r²SCAN gives a neutral Cs vacancy (6-fold site) in Cs3AgF4 in Immm (32-atom cell) a mean outward displacement of first-shell atoms from the defect site of 0.193 Å and a largest displacement magnitude among host-lattice atoms of 0.219 Å.
optPBE-vdW gives a neutral S vacancy (site 8 of 9) in a sheet of W2Mo3S9Se (30-atom cell) (remark: doubtful) an electron affinity (EA) of 4.8 eV.
HISS predicts that Hf$_4$MoPd in P4/mmm, #123 has a DOS near E$_F$ (about ±0.4 eV) of 0.969 states/eV per atom.
PET-OMat-S (machine-learned potential) gives TiAg2Cu3Al4 in Cm an incompressibility of 99 GPa.
r²SCAN+SOC gives the neutral boron interstitial in PdTa$_2$ in P4/nmm, #129 (tantalum-rich, 24 atoms/cell) (remark: doubtful: it includes the strain energy of another functional's geometry) a formation energy of 0.4 eV.
PBEsol predicts that the neutral copper interstitial in AgO$_7$P$_2$Sc in C2, #5 (supercell of 33 atoms) (remark: doubtful) has a net magnetic moment of the simulation cell (spin only) of 0.303 μ_B and a largest atomic spin magnetic moment of 0.037 μ_B.
r²SCAN gives substitutional silver on the cadmium site in a sheet of CdI$_2$ (1/16 substitution) an a of 4.293 Å, an out-of-plane distance between the outermost atoms of 3.432 Å, a mean dopant–neighbour distance over the 6 closest atoms of 2.986 Å and a relative change in area per atom of -0.364 %.
LDA gives a (100) thin film of Ag$_5$Au$_4$In (thickness ≈ 7 Å, indices referred to the ordered cell) an electron work function of 4.8 eV.
r²SCAN gives substitutional silver on the zinc site in wurtzite SeZn (1/18 substitution) (remark: doubtful) a net magnetic moment of the simulation cell (spin only) of 0.263 μ_B and a largest atomic spin magnetic moment of 0.040 μ_B.
PBEsol gives the (10-10) surface of ScMnGe in P-62m (22.6 Å film) a net spin moment of 0.7 μB per atom.
r²SCAN gives the (110) surface of NbReS2Te2 in Imm2 (10.2 Å film) a DOS near E$_F$ (about ±0.2 eV) of 0.375 states/eV per atom.
WC predicts that SnGe4 in Cm has a DOS near E$_F$ (about ±0.4 eV) of 0.053 states/eV per atom.
r²SCAN gives the AuPd$_5$ (100) surface in C2/m, #12 (d$_{slab}$ = 6.8 Å) a DOS near E$_F$ (about ±0.2 eV) of 1.983 states/eV per atom.
optB88-vdW gives the Co$_5$Ti (100) surface in Cmmm, #65 (d$_{slab}$ = 7.0 Å) (remark: doubtful) an electron work function of 4.1 eV.
mBEEF gives the (11-20) surface of ScNbN2 in P63/mmc (4.6 Å film) an electron work function of 3.3 eV.
When IrSi3U (I4mm) is measured, the saturation moment per atom is 0.132 μB (single crystal, in a saturating field, along c, 2 K, magnetisation). HSE06 predicts that IrSi$_3$U in I4mm, #107 has a net spin moment of 0.5 μB per atom.
r²SCAN+rVV10 gives Ba$_3$Mn$_3$SSe$_8$Zn$_3$ in C2/m, #12 (small pair separation) (remark: not the ground state; doubtful: it includes the strain energy of another functional's geometry) a pair binding energy (negative = bound) of -0.008 eV.
SG4 predicts that the BiCa (10$\bar{1}$0) surface in P6$_3$/mmc, #194 (d$_{slab}$ = 4.2 Å) (remark: doubtful: it includes the strain energy of another functional's geometry) has a surface energy of 0.5 J/m².
HSE06 gives Hf substituting for Ta in Ta in Im-3m (1 in 32) a substitutional energy of 0.6 eV.
HSE06 predicts that ordered Hf$_{0.5}$Ti$_{0.5}$ZrCoSi$_2$ in C222, #21 has a net spin moment of 0.4 μB per atom.
r²SCAN gives BaCu$_2$InSe$_4$ in I$\bar{4}$2m, #121 a DOS near E$_F$ (about ±0.4 eV) of 0.319 states/eV per atom.
HSE06 predicts that Al$_6$Ir$_5$ in Immm, #71 has a theoretical band gap of 0.0 eV.
HSE06 gives As substituting for O (site 1 of 4) in La2TaNbO8 in C2 (1 in 16) (remark: doubtful) a theoretical largest gap near E$_F$ of 1.573 eV.
PBEsol gives the BiSe$_4$Tl$_5$ (010) surface in C2/m, #12 (d$_{slab}$ = 4.3 Å) a mean NN distance of 2.898 Å, an extent of the slab's atomic coordinates along the surface normal of 4.218 Å and a shortest interatomic distance of 2.693 Å.